Simulation summary

hexagonal FeGaO3 (#194), magnetic moments in a 90° spiral by PBEsol -> maximum atom-resolved spin moment 4.058 Bohr magnetons; vs expt.: FeGaO3 (Pna21): ordered moment 3.9 μB (for Fe, Fe1 site)
FeSbO4 (I41md), +2.4% biaxial strain in the (001) plane by AM05+U -> maximum atom-resolved spin moment 4.250 Bohr magnetons
trigonal LiCrSe2 (#164) by PBEsol+SOC -> maximum atom-resolved spin moment 2.931 Bohr magnetons, magnitude of the largest atomic orbital magnetic moment 0.005 Bohr magnetons
monoclinic KTiSe2 (#15), cell parameters taken from RbTiSe2 by r2SCAN -> maximum atom-resolved spin moment 0.879 Bohr magnetons
Li2CrBr4 (C2/m), +1.6% biaxial strain in the (010) plane, other dimensions held by r2SCAN -> maximum atom-resolved spin moment 3.788 Bohr magnetons, strain energy 1.607 meV atom⁻¹, avg. in-plane stress (+ = tension) 0.703 GPa
cubic Mn2CoZn (#216) by M06-SX (remark: not the ground state) -> maximum atom-resolved spin moment 4.217 Bohr magnetons
triclinic MnTiF6 (#2) by HSE06 -> maximum atom-resolved spin moment 4.430 Bohr magnetons
Na3V2MnO6 (P-1) by PBE+U -> maximum atom-resolved spin moment 3.950 Bohr magnetons
trigonal TiMoTaO6 (#163) by PBEsol -> maximum atom-resolved spin moment 2.044 Bohr magnetons
layered LiCrO2 (R-3m), +0.8% uniaxial strain along [0001] by PBEsol (remark: not the ground state) -> maximum atom-resolved spin moment 2.806 Bohr magnetons, strain energy 0.242 meV atom⁻¹, uniaxial stress (tension positive) 1.552 GPa; vs expt.: unstrained LiCrO2 (R-3m): ordered moment 2.68 μB (for Cr, neutron diffraction)
tetragonal Tl2VSiO5 (#129) by r2SCAN -> maximum atom-resolved spin moment 1.000 Bohr magnetons
rhombohedral SrPbLa2CoTe2O12 (#146), cell parameters taken from BaSrLa2CoTe2O12 by r2SCAN -> maximum atom-resolved spin moment 2.643 Bohr magnetons
C6H8Cl6Cu2N4 (P-1), -2.4% biaxial strain in the (001) plane by r²SCAN+D4 (remark: not the ground state) -> maximum atom-resolved spin moment 0.582 Bohr magnetons
monoclinic Ag2Li2MoO4 (#12), cell parameters taken from Na2Li2MoO4 by HISS -> maximum atom-resolved spin moment 0.612 Bohr magnetons
orthorhombic FeWO4Cl (#59), spin-parallel state by rev-vdW-DF2 -> maximum atom-resolved spin moment 3.901 Bohr magnetons
rhombohedral CrGaB2O6 (#148), ↑↑↓ spin order by PBEsol -> maximum atom-resolved spin moment 2.802 Bohr magnetons, total energy with respect to the solution started from parallel spins 0.514 meV per Cr atom
trigonal RbLiIrF6 (#149) by r2SCAN -> maximum atom-resolved spin moment 0.582 Bohr magnetons
tetragonal CoNb2O6 (#136) by TASK -> maximum atom-resolved spin moment 2.743 Bohr magnetons
CrNiSi (Pnma), spins up-up-down-down by r2SCAN -> maximum atom-resolved spin moment 3.014 Bohr magnetons
Ca4CuO5 (I4/m) by SCAN+rVV10 -> maximum atom-resolved spin moment 0.660 Bohr magnetons
monoclinic C16H24F4CuN2 (#5) by HSE06+D3 -> maximum atom-resolved spin moment 0.783 Bohr magnetons
trigonal LiCrTe2 (#164), spin-parallel state by mTASK -> maximum atom-resolved spin moment 3.667 Bohr magnetons; vs expt.: LiCrTe2 (P-3m1): ordered moment 2.36 μB (for Cr, 4 K, neutron powder diffraction)
tetragonal Li2EuGeS4 (#121), biaxially strained by +1.5% in the (100) plane by M05-2X -> maximum atom-resolved spin moment 6.873 Bohr magnetons
monoclinic C14H24N2NiO15P4 (#15), biaxially strained by -1% in the (001) plane by HSE06 -> maximum atom-resolved spin moment 1.742 Bohr magnetons